Calculated properties

MACE-MPA-0 (machine-learned potential) gives Fe2Co2PtNi in P4mm (remark: without LO-TO splitting) a highest-frequency Γ mode without LO–TO splitting of 239 cm⁻¹.
GGA-PBE predicts that CdGeNSb in P3m1 (lattice parameters set to CdTiNSb values) (remark: without LO-TO splitting) has a highest-frequency Γ mode without LO–TO splitting of 636 cm⁻¹.
PET-MAD-S 1.6 (machine-learned potential) gives HfNbC2 in P4/mmm (remark: without LO-TO splitting) a highest-frequency Γ mode without LO–TO splitting of 615 cm⁻¹.
EAM (force field) predicts that Co4PtNi2Al in R-3m (remark: without LO-TO splitting) has a highest-frequency Γ mode without LO–TO splitting of 344 cm⁻¹.
GGA-PBEsol predicts that GaB2N3 in Imm2 (-1.6% biaxial strain in the (001) plane) (remark: without LO-TO splitting) has a highest-frequency Γ mode without LO–TO splitting of 990 cm⁻¹.
MACE-MPA-0 (machine-learned potential) predicts that CuNi3 in Pm-3m (external pressure of 8 GPa) (remark: without LO-TO splitting) has a highest-frequency Γ mode without LO–TO splitting of 288 cm⁻¹.
GGA-PBEsol gives lutetium tantalate in P-4m2 (external pressure of 10 GPa) (remark: without LO-TO splitting) a highest-frequency Γ mode without LO–TO splitting of 701 cm⁻¹.
revPBE gives chalcopyrite ZnSnAs2 in I-42d (remark: without LO-TO splitting) a highest-frequency Γ mode without LO–TO splitting of 216 cm⁻¹.
PET-OMat-S (machine-learned potential) gives marcasite-type ruthenium diantimonide ((100) biaxial strain, ε = +1.5%) (remark: without LO-TO splitting) a highest-frequency Γ mode without LO–TO splitting of 227 cm⁻¹.
PET-MAD-S 1.6 (machine-learned potential) predicts that SnSi5Ge6 in P3m1 (remark: without LO-TO splitting) has a highest-frequency Γ mode without LO–TO splitting of 407 cm⁻¹.
GGA-PBE predicts that lithium aluminum telluride in I-42d (lattice parameters set to LiGaTe2 values) (remark: without LO-TO splitting) has a highest-frequency Γ mode without LO–TO splitting of 329 cm⁻¹.
GGA-PBE predicts that Na2O in Pn-3m (remark: without LO-TO splitting) has a highest-frequency Γ mode without LO–TO splitting of 418 cm⁻¹.
GGA-PBEsol predicts that Ga4PAs2Sb in Cm (lattice parameters set to In4PAs2Sb values) (remark: without LO-TO splitting) has a highest-frequency Γ mode without LO–TO splitting of 261 cm⁻¹.
PET-OMAD-S (machine-learned potential) gives ZrSi3Ge4 in Pmm2 (remark: without LO-TO splitting) a highest-frequency Γ mode without LO–TO splitting of 378 cm⁻¹.
GGA-PBE predicts that MgZnO2 in R-3m ((0001) biaxial strain, ε = -1.6%) (remark: without LO-TO splitting) has a highest-frequency Γ mode without LO–TO splitting of 536 cm⁻¹.
GGA-PBEsol gives fluorite-type Al2Cu in Fm-3m ((001) biaxial strain, ε = -1%) (remark: without LO-TO splitting) a highest-frequency Γ mode without LO–TO splitting of 303 cm⁻¹.
In experiments on GaAs (F-43m), the highest zone-centre phonon is 267.5 cm⁻¹ (zone-centre TO phonon). MACE-MPA-0 (machine-learned potential) gives gallium arsenide (remark: without LO-TO splitting) a highest-frequency Γ mode without LO–TO splitting of 247 cm⁻¹.
Measurements on unstrained InSb (F-43m) find a highest zone-centre phonon of 184.8 cm⁻¹. GGA-PBEsol predicts that indium antimonide ((001) biaxial strain, ε = +1%) (remark: doubtful: differences from other cells or methods may come from unequal k-meshes, smearings or other settings; without LO-TO splitting) has a highest-frequency Γ mode without LO–TO splitting of 171 cm⁻¹.
PET-OMAD-S (machine-learned potential) predicts that Ag5InSnSb in Pmm2 (remark: without LO-TO splitting) has a highest-frequency Γ mode without LO–TO splitting of 144 cm⁻¹.
GGA-PBEsol gives beryllium in P63/mmc (+1.6% biaxial strain in (0001), no Poisson relaxation) (remark: without LO-TO splitting) a highest-frequency Γ mode without LO–TO splitting of 687 cm⁻¹.
LDA predicts that GaNi2Al in Fm-3m (remark: without LO-TO splitting) has a highest-frequency Γ mode without LO–TO splitting of 322 cm⁻¹.
r²SCAN predicts that CaC2-type lanthanum dicarbide (remark: without LO-TO splitting) has a highest-frequency Γ mode without LO–TO splitting of 1687 cm⁻¹.
SevenNet-0 (machine-learned potential) gives Ag2HgSiTe4 in I-42m (remark: without LO-TO splitting) a highest-frequency Γ mode without LO–TO splitting of 314 cm⁻¹.
In experiments on unstrained SrTiO3 (cubic perovskite, Pm-3m), the highest zone-centre phonon is 546 cm⁻¹ (earlier experimental reports). GGA-PBE gives SrTiO3 in Amm2 (on the lattice of BaTiO3) (remark: without LO-TO splitting) a highest-frequency Γ mode without LO–TO splitting of 573 cm⁻¹.
PET-OMat-S (machine-learned potential) gives AlWN2 in P-3m1 (remark: without LO-TO splitting) a highest-frequency Γ mode without LO–TO splitting of 699 cm⁻¹.
GGA-PBEsol gives LiAg3 in Pm-3m (remark: without LO-TO splitting) a highest-frequency Γ mode without LO–TO splitting of 310 cm⁻¹.
WC gives γ-titanium monohydride in P42/mmc ((001) biaxial strain, ε = -2.4%) (remark: without LO-TO splitting) a highest-frequency Γ mode without LO–TO splitting of 1516 cm⁻¹.
In experiments on unstrained SiSe2 (bulk chain structure of edge-sharing tetrahedra, Ibam), the highest zone-centre phonon is 515 cm⁻¹ (Raman). PET-OMat-S+D3(BJ) (machine-learned potential) predicts that orthorhombic silicon diselenide ((100) biaxial strain, ε = +3%) (remark: without LO-TO splitting) has a highest-frequency Γ mode without LO–TO splitting of 478 cm⁻¹.
GGA-PBE predicts that InGaAlP3 in P3m1 (under +1.5% shear between [0001] and [11-20]) (remark: without LO-TO splitting) has a highest-frequency Γ mode without LO–TO splitting of 421 cm⁻¹.
Stillinger-Weber (force field) predicts that CdHgSTe in P3m1 (-0.8% biaxial strain in the (0001) plane) (remark: without LO-TO splitting) has a highest-frequency Γ mode without LO–TO splitting of 332 cm⁻¹.
GGA-PBE predicts that GeSi2O6 in C2 (+3% uniaxial deformation along [100], cell otherwise fixed) (remark: without LO-TO splitting) has a highest-frequency Γ mode without LO–TO splitting of 1088 cm⁻¹.
PET-OMAD-S (machine-learned potential) gives rhombohedral lanthanum gallate in R-3c ((0001) biaxial strain, ε = +1.5%) (remark: without LO-TO splitting) a highest-frequency Γ mode without LO–TO splitting of 623 cm⁻¹.